Calculated properties

* NbSiC2 [No. 115]: MACE-MPA-0 (machine-learned potential) ΔHf 0.14 eV/atom
* PtNiCu2Al4 [No. 47], +2% biaxial strain in the (001) plane: MACE-MPA-0 (machine-learned potential) (remark: doubtful: it relaxed to a cell whose proportions differ from the given one's by over 8%) strain energy 4.495 meV/atom, direction-averaged in-plane stress σip (positive for tension) 2.797 GPa
* cubic double perovskite Sr2MnWO6: GGA-PBEsol (remark: doubtful) ΔHf -2.48 eV/atom
* TaNb2CN2 [No. 12]: GGA-PBE lattice parameter a 16.42 angstrom, b-axis length 3.134 angstrom, cell parameter along the c axis 5.420 angstrom, crystallographic density Dx 10.26 g/cc, mean nearest-neighbor separation 2.207 angstrom, lattice angle β of the conventional cell 109.3 °
* orthorhombic La2TiO5, -1% biaxial strain in the (001) plane: GGA-PBEsol atomic volume 15.1 Å³ per atom [lab value: unstrained La2TiO5 (Pnma): volume 15.32 Å³/atom (diffraction)]
* GaSbTe3 [No. 160]: r²SCAN+rVV10 D(E) averaged from about 0.2 eV below to about 0.2 eV above EF 0.271 states/eV per atom
* CdI2-type MgI2, +1.6% biaxial strain in the (0001) plane, other dimensions held: GW (G0W0@PBE) calculated minimum direct band gap 5.242 eV
* LuTaO4 [P-4m2]: revPBE orientationally averaged effective hole mass (harmonic average) 1.449 m0
* TaMoCN [P3m1]: SevenNet-l3i5 (machine-learned potential) atomic volume 11.1 Å³ per atom
* Hf3ZrO8 [Pmm2], +0.8% biaxial strain in the (001) plane: GGA-PBE atomic volume 11.4 Å³ per atom
* ordered Sn0.2Ge0.8Te [No. 8], -1.2% uniaxial strain along [100]: DFT-LDA atomic volume 26.8 Å³ per atom
* Zr4CP4 [No. 139]: GGA-PBEsol crystallographic density Dx 3.920 g/cc, mean nearest-neighbor separation 2.438 angstrom, lattice parameter a 4.586 angstrom, cell parameter along the c axis 20.18 angstrom, avg. 1NN shell distance (P site) 2.614 angstrom
* BiSbI6, sheet, +1% uniaxial strain along a shortest lattice vector: GGA-PBE electron effective mass 0.52 m0
* Ag6ZnSn [No. 25], at 2.5 GPa: GGA-PBEsol atomic volume 16.7 Å³ per atom
* MnFeGe [P63/mmc], -0.5% biaxial strain in the (0001) plane: DFT-LDA D(E) averaged from about 0.2 eV below to about 0.2 eV above EF 0.783 states/eV per atom, spin polarisation of the electronic states near the Fermi level 3.16 %, maximum local spin moment 2.000 Bohr magnetons, strain energy 1.065 meV/atom, direction-averaged in-plane stress σip (positive for tension) -2.849 GPa
* ZrNiSi2 [No. 31]: GGA-PBE D(E) averaged from about 0.2 eV below to about 0.2 eV above EF 0.283 states/eV per atom
* MoB2 [No. 191], on the lattice of MnB2: DFT-LDA D(E) averaged from about 0.4 eV below to about 0.4 eV above EF 0.394 states/eV per atom
* VSnSe4, sheet: GGA-PBE (remark: doubtful: it includes the strain energy of another functional's geometry) ΔHf -0.42 eV/atom
* PbSi4Ge5 [No. 119]: r2SCAN meta-GGA (remark: without LO-TO splitting) maximum zone-center phonon frequency (no LO-TO splitting) 398 1/cm
* PbSrTi2O6 [No. 225], on the lattice of BaSrTi2O6: GGA-PBEsol frequency of the lowest Γ-point optical mode (negative values denote imaginary frequencies) -155.9 1/cm
* Ba2TiSnO6 [No. 225]: r2SCAN meta-GGA atomic volume 13.4 Å³ per atom
* Hf2Zr3CN4 [No. 166], +1% biaxial strain in the (0001) plane: TPSS D(E) averaged from about 0.2 eV below to about 0.2 eV above EF 0.320 states/eV per atom
* CdZn4O5 [Cm], -0.8% biaxial strain in the (001) plane: MACE-MPA-0 (machine-learned potential) strain energy 0.641 meV/atom, direction-averaged in-plane stress σip (positive for tension) -0.977 GPa
* ordered Sc0.5Ga0.5N [No. 156], on the lattice of ScAlN2: GGA-PBEsol (remark: without LO-TO splitting) maximum zone-center phonon frequency (no LO-TO splitting) 641 1/cm
* TaMo3 [P4/mmm]: GGA-PBE calculated energy band gap 0.00 eV
* ilmenite-type MgSnO3: GW (G0W0@PBEsol) calculated minimum direct band gap 4.746 eV
* SrPbHf2O6 [No. 38], on the lattice of CaPbHf2O6: GGA-PBEsol mean nearest-neighbor separation 2.131 angstrom, average nearest-neighbor distance at the 8-coordinate Sr site 2.736 angstrom
* MgHF [F-43m]: DFT-LDA ΔHf -1.94 eV/atom
* TiHfCN [R3m]: GGA-PBEsol D(E) averaged from about 0.2 eV below to about 0.2 eV above EF 0.296 states/eV per atom, mean Fermi speed 6.701 10⁵ m/s
* In3GaAl2P6 [No. 156]: PBEsol+D3(BJ) orientationally averaged effective hole mass (harmonic average) 0.247 m0
* CeCuBi [F-43m]: r2SCAN meta-GGA (remark: doubtful) D(E) averaged from about 0.2 eV below to about 0.2 eV above EF 2.576 states/eV per atom, spin polarisation of the electronic states near the Fermi level 74.10 %
* ordered Hf0.75Ti0.25Se2 [No. 12], +1.5% shear strain between [100] and [010]: r²SCAN+D3(BJ) strain energy 0.218 meV/atom, τ 0.196 GPa